{"compound": "cubic Ag3P", "space_group": "Pm-3m", "method": "WC", "electron band mass [mₑ]": 0.28}
{"compound": "CsIrS2", "space_group": "P63/mmc", "method": "DFT-LDA", "volume per atom [Å3/atom]": 20.9}
{"compound": "tetragonal CoAg2", "space_group": "I4/mmm", "method": "WC", "net spin moment [μB/atom]": 0.58}
{"compound": "tetragonal Mn2GeIn", "space_group": "P4/mmm", "method": "DFT (PBEsol)", "net spin moment [μB/atom]": 0.93}
{"compound": "NpN", "space_group": "Fm-3m", "method": "WC", "DOS within ~0.2 eV of EF [states/eV per atom]": 1.955, "Fermi-surface average of vF [10⁵ m/s]": 1.695, "spin polarization near the Fermi level [%]": 69.84, "maximum local spin moment [Bohr magnetons]": 2.613, "expt.": "ordered moment 1.4 μB (for Np, on a polycrystal)"}
{"compound": "tetragonal CsRb2MnO4", "space_group": "I-42m", "method": "DFT (r2SCAN)", "net spin moment [μB/atom]": 0.25}
{"compound": "monoclinic HfZrO4", "space_group": "Pc", "method": "DFT (PBEsol)", "formation energy per atom [eV atom⁻¹]": -3.61}
{"compound": "rhombohedral SrHfF6", "space_group": "R-3", "method": "DFT (PBEsol)", "remark": "doubtful", "directionally averaged hole effective mass (harmonic mean) [mₑ]": 6.136}
{"compound": "C3H5Br5NNb", "space_group": "Pna21", "method": "r²SCAN+D3(BJ)", "mass density [g cm⁻³]": 3.110, "mean NN distance [Å]": 1.641, "unit-cell edge length a [Å]": 14.04, "unit-cell parameter b [Å]": 10.01, "cell parameter along the c axis [Å]": 8.325, "mean radius of the first coordination shell around the bromine site [Å]": 2.487}
{"compound": "anatase TiO2", "space_group": "I4_1/amd", "system": "+2% (001) biaxial strain, out-of-plane dimension fixed", "method": "DFT (PBEsol)", "lowest zone-center optical phonon frequency (negative if imaginary) [cm^-1]": 73.65, "average ε∞": 6.791, "mean long-wavelength refractive index": 2.606, "linear birefringence (e-ray index minus o-ray index)": -0.082, "expt.": "unstrained TiO2 (anatase, I41/amd): electronic permittivity 6.25 (single crystal, from square of refractive index), refractive index 2.5612 (at 589.3 nm), size of the birefringence 0.073 (at 589 nm, uniaxial negative)"}
{"compound": "B2 IrAl", "space_group": "Pm-3m", "system": "+1.5% uniaxial strain along [001], other dimensions held", "method": "DFT-LDA", "remark": "doubtful: the average over energy may be far from the value at the Fermi level itself, and can even change the other way", "DOS within ~0.2 eV of EF [states/eV per atom]": 0.351}
{"compound": "triclinic TeSe3O", "space_group": "P1", "system": "(001) in-plane biaxial strain of +1.5%", "method": "DFT (PBEsol)", "volume per atom [Å3/atom]": 24.5}
{"compound": "SnGeAs4Se8", "system": "sheet", "method": "hybrid DFT (HSE06)", "remark": "doubtful: it includes the strain energy of another functional's geometry", "formation energy per atom [eV atom⁻¹]": -0.10}
{"compound": "monoclinic Ag2HgSnS3Se", "space_group": "Pm", "method": "DFT (PBEsol)", "R(589 nm) [%]": 23.60, "imaginary part of the refractive index at 589 nm": 0.781, "real refractive index (193 nm)": 1.919, "imaginary part of the refractive index at 193 nm": 1.766}
{"compound": "tetragonal MoIrCo3Ni3", "space_group": "P-4m2", "method": "DFT (r2SCAN)", "remark": "doubtful; without LO-TO splitting", "highest-frequency Γ mode without LO–TO splitting [cm^-1]": 252}
{"compound": "tetragonal Co7CuN2", "space_group": "P4/mmm", "method": "hybrid DFT (HSE06)", "computed electronic band gap [eV]": 0.00}
{"compound": "trigonal Mn3Co5Pd2", "space_group": "P3m1", "method": "PET-OMat-S (machine-learned potential)", "lowest zone-center optical phonon frequency (negative if imaginary) [cm^-1]": 44.76}
{"compound": "tetragonal Ti5MoRu4", "space_group": "P4/mmm", "method": "AM05", "remark": "doubtful: it includes the strain energy of another functional's geometry", "formation energy per atom [eV atom⁻¹]": -0.59}
{"compound": "monoclinic Ag3InP2O8", "space_group": "C2/m", "method": "DFT-LDA", "computed electronic band gap [eV]": 1.26}
{"compound": "MgCoC4N4Se4", "space_group": "I-4", "method": "HISS", "electron band mass [mₑ]": 1.25}
{"compound": "rhombohedral Mg2Zn2S3Se", "space_group": "R3m", "method": "hybrid DFT (HSE06)", "threshold energy for strong absorption (10 per micrometer) [eV]": 4.602, "R(589 nm) [%]": 14.63, "real refractive index (589 nm)": 2.239, "imaginary part of the refractive index at 589 nm": 0.000, "real refractive index (193 nm)": 3.080, "imaginary part of the refractive index at 193 nm": 1.321}
{"compound": "rhombohedral LiAg2SbCl6", "space_group": "R3", "method": "PET-MAD-S 1.6 (machine-learned potential)", "remark": "without LO-TO splitting", "highest-frequency Γ mode without LO–TO splitting [cm^-1]": 255}
{"compound": "tetragonal Ba2GaO3Br", "space_group": "P4/nmm", "system": "under 6 GPa", "method": "DFT (r2SCAN)", "directionally averaged hole effective mass (harmonic mean) [mₑ]": 1.964}
{"compound": "orthorhombic Cr2Se2ClI", "space_group": "Pmm2", "system": "+3% (001) biaxial strain, out-of-plane dimension fixed", "method": "MVS", "maximum local spin moment [Bohr magnetons]": 3.306}